## In5PAs3Sb (Imm2)
r2SCAN results
B0: 56 GPa

## Ir7 Zr1 (Fm-3m)
PET-OMat-S (machine-learned potential) results
B0: 291 GPa

## Ge1 In1 Mn1 (P4/nmm)
PET-OMat-S (machine-learned potential) results
B0: 58 GPa

## Co1 Ge2 Ru1 Ti2 (Pmc2₁)
PBEsol results
B0: 178 GPa

## CdI2-type silicon disulfide
PBEsol+D3(BJ) results
B0: 58 GPa

## niobium disilicide (NbSi₂) (P6/mmm)
r2SCAN results
B0: 164 GPa
expt.: NbSi2 (P6222): bulk modulus = 191.5 GPa (single crystal, resonant ultrasound spectroscopy)

## Sc5RuPd4 (P4/mmm)
HSE06 results
B0: 123 GPa

## In6N2P3Sb (Pm)
PET-OMat-S (machine-learned potential) results
B0: 63 GPa

## In2 Ir1 (Fm-3m), constrained to the IrPb₂ lattice
vdW-DF2 results
B0: 26 GPa

## Bi1 Cu1 Sn1 (P-43m)
PET-OMat-S (machine-learned potential) results
B0: 55 GPa

## Co1 In1 Ni2 Sb1 (P3m1), constrained to the PdNi₂InSb lattice
PBEsol results
B0: 103 GPa

## Rh2CoPtAl4 (R-3m)
MACE-MPA-0 (machine-learned potential) results
B0: 195 GPa

## Mo5 Ta3 (R32)
MACE-MPA-0 (machine-learned potential) results
B0: 186 GPa

## La3Ag3Si2Ge (P-62m)
PET-OMat-S (machine-learned potential) results
B0: 66 GPa

## CdI2-type nickel dioxide
rVV10 results
B0: 79 GPa

## Au2AgCo2Zn2 (C2/m)
r2SCAN results
B0: 135 GPa

## fcc titanium
GFN1-xTB (tight binding) results
B0: 153 GPa
expt.: Ti (hcp, P63/mmc): bulk modulus = 106 GPa

## F6 In1 Tl1 (R-3)
r2SCAN results
B0: 22 GPa

## Hg1 Li2 S2 Se2 Sn1 (Fmm2)
LDA results
B0: 41 GPa

## Ag2 Mg1 O2 Se2 Sr2 (I4/mmm)
PBEsol results
B0: 74 GPa

## fluorite-type magnesium fluoride
PBEsol results
B0: 114 GPa
expt.: MgF2 (P42/mnm): bulk modulus = 102 GPa (298 K)

## Ir1 Pt1 W2 (Pmmm)
r2SCAN results
B0: 337 GPa

## Cu3 Pt5 (P4/mmm)
PBEsol results
B0: 241 GPa

## Al2 Ni1 Rh2 Ru3 (P4/mmm)
PET-OMat-S (machine-learned potential) results
B0: 217 GPa

## Fe3 Ni1 (Cmmm)
r2SCAN results
B0: 190 GPa

## Nb3 Pt1 Ta2 (Cmmm)
PBEsol results
B0: 215 GPa

## Be1 Cd2 Mg3 Se6 (P3m1)
SG4 results
B0: 52 GPa

## Pb3 Se2 Te2 Zn1 (Cmmm)
GFN1-xTB (tight binding) results
B0: 77 GPa

## N1 Nb1 Ta1 (P4/nmm)
PET-OMat-S (machine-learned potential) results
B0: 248 GPa

## Br1 I3 Ta1 (C2/m)
rVV10 results
B0: 20 GPa

## Hg2 S1 Sn1 Te2 (P3m1)
PET-MAD-S 1.6 (machine-learned potential) results
B0: 31 GPa

## In1 Sc1 Se3 (R3m)
rev-vdW-DF2 results
B0: 35 GPa